Simulation summary

At the PET-OMat-S (machine-learned potential) level, monoclinic Ga$_2$O$_3$ (+1.2% isotropic strain within the (100) plane) shows a cell volume per atom of 11.1 Å3/atom. Experimentally, unstrained Ga2O3 (C2/m) has a volume of 10.44 Å³/atom (273 K, diffraction).
At the LDA level, CsKGeCl6 [F-43m] (remark: doubtful: it includes the strain energy of another functional's geometry) shows a formation energy per atom of -1.58 eV/atom.
According to CHGNet 0.3.0 (machine-learned potential), ZnVAlO4 [Imma] has a G$_H$ of 42.89 GPa, a modulus of elasticity (Hill average) of 116.9 GPa, a Hill-averaged Poisson ratio of 0.362, a speed of sound (longitudinal, polycrystalline) of 6.518 km/s, a S-wave velocity of the polycrystalline material of 3.027 km/s and an elastic Debye temperature θ$_D$ of 463.4 K.
According to rev-vdW-DF2, In$_5$N$_2$PAs$_2$ [Cm] has a cell volume per atom of 22.7 Å3/atom.
At the r2SCAN level, Sr3TiSn2O9 [P-3m1] shows a maximum phonon frequency at Γ (simulation cell) of 833.2 cm⁻¹.
According to LDA (VWN), ordered Ta$_{0.5}$Nb$_{0.5}$ [Cmmm] has a theoretical bandgap of 0.00 eV.
At the HSE06 level, BaSi$_2$ [P6$_3$/mmc] shows a density of states N(E) averaged over approximately E$_F$ ± 0.4 eV of 0.231 states/eV per atom.
At the MACE-MPA-0+D3(BJ) (machine-learned potential) level, Ag2TeI6 [P-31m] shows a cell volume per atom of 34.9 Å3/atom.
At the PET-MAD-S 1.6+D3(BJ) (machine-learned potential) level, B$_6$AsP$_3$Sb$_2$ [P1] shows a cell volume per atom of 13.7 Å3/atom.
According to LDA, In$_5$AlP$_4$As$_2$ [P3m1] (+2.4% isotropic strain within the (0001) plane) has a theoretical smallest valence-to-conduction band gap at the same k-point of 0.151 eV.
According to PBEsol, MgLaCu$_2$P$_2$ [P$\bar{3}$m1] has a bulk elastic modulus of 93 GPa.
According to LDA, cinnabar-type CdTe [P3$_1$21] has a cell volume per atom of 29.4 Å3/atom. Experimentally, CdTe (F-43m) has a volume of 34.01 Å³/atom (diffraction).
At the r2SCAN level, ordered Mg$_{0.2}$Cd$_{0.8}$Se$_{0.2}$Te$_{0.8}$ [Imm2] shows a directionally averaged hole effective mass (harmonic mean) of 0.290 mₑ.
According to r2SCAN0, α-Li$_2$O has a theoretical bandgap of 7.84 eV. In experiments on it, the band gap is 8.0 eV (single crystal).
According to HSE06, K$_3$Co$_2$BiO$_6$ [C2/m] (remark: not the ground state) has a cell volume per atom of 13.6 Å3/atom.
According to optB86b-vdW, ordered AlAs$_{0.25}$Sb$_{0.75}$ [Amm2] has a cell volume per atom of 28.1 Å3/atom.
According to PBEsol, β-MoB [Cmcm] (+1.6% equibiaxial strain in (001), other strain components zero) has a frequency of the lowest Γ-point optical mode (negative values denote imaginary frequencies) of 181.9 cm⁻¹.
At the PBEsol level, Zr$_6$GaZn [P$\bar{6}$m2] (remark: doubtful) shows a ρ$_{ab}$ (phonon-limited, 300 K) of 116.3 μΩ·cm, a phonon-limited resistivity along the c axis at 300 K of 133.4 μΩ·cm, an electron-phonon interaction constant lambda of 0.789 and an electron mean free path λ (300 K) of 1.456 nm.
According to HSE06, TaC [P$\bar{6}$2m] (same cell size and shape as TaN) has a density of states N(E) averaged over approximately E$_F$ ± 0.2 eV of 0.358 states/eV per atom.
According to MACE-MPA-0+D3(BJ) (machine-learned potential), SiH$_3$Br [Cmc2$_1$] (at 4 gigapascals) has a cell volume per atom of 13.8 Å3/atom.
At the HSE06 level, BaGeSi [P$\bar{6}$m2] shows a density of states N(E) averaged over approximately E$_F$ ± 0.2 eV of 0.527 states/eV per atom.
According to HSE06, nine-layer rhombohedral BaRuO$_3$ (-2.4% uniaxial deformation along [11$\bar{2}$0]) has a strain-induced change in total energy of 3.661 meV per atom and a uniaxial stress (+ tensile, − compressive) of -3.534 GPa.
According to r2SCAN, Sn$_2$F$_3$Cl [Cmcm] has a theoretical smallest valence-to-conduction band gap at the same k-point of 3.440 eV.
At the HISS+SOC level, Ti$_2$CoAl$_8$ [P4/mmm] (same cell size and shape as Zr$_2$CoAl$_8$) shows a density of states N(E) averaged over approximately E$_F$ ± 0.4 eV of 0.341 states/eV per atom.
At the r2SCAN+D3(BJ) level, CH3Cl [Cmc21] (at 3 GPa) (remark: without LO-TO splitting) shows a maximum zone-center phonon frequency (no LO-TO splitting) of 3212 cm⁻¹.
At the PET-MAD-S 1.6 (machine-learned potential) level, FrKBr$_2$ [R$\bar{3}$m] shows a frequency of the lowest Γ-point optical mode (negative values denote imaginary frequencies) of 31.80 cm⁻¹.
According to r2SCAN, Sc$_6$WO$_{12}$ [R$\bar{3}$] (remark: without LO-TO splitting) has a maximum zone-center phonon frequency (no LO-TO splitting) of 840 cm⁻¹.
At the HISS level, TiRuCoGa [F$\bar{4}$3m] (at 8 gigapascals) shows a cell volume per atom of 12.3 Å3/atom.
At the EAM (force field) level, hcp Ag [P6$_3$/mmc] (-1% isotropic strain within the (11$\bar{2}$0) plane) (remark: without LO-TO splitting) shows a maximum zone-center phonon frequency (no LO-TO splitting) of 180 cm⁻¹.
According to r2SCAN, Al$_4$NAs$_2$Sb [I$\bar{4}$] has a cell volume per atom of 20.2 Å3/atom.
According to rVV10, Sn$_6$SiS$_8$ [F$\bar{4}$3m] has a CBM effective mass of 0.38 mₑ.
At the PBEsol level, Pt8NiAu [P4/m] shows a density of states N(E) averaged over approximately E$_F$ ± 0.4 eV of 1.399 states/eV per atom, a spin polarization near E$_F$ of -13.51 %, a G$_H$ of 65.78 GPa, a modulus of elasticity (Hill average) of 182.2 GPa, a maximum phonon frequency at Γ (simulation cell) of 194.7 cm⁻¹ and a largest single-site spin moment (m$_{max}$) of 0.688 μB.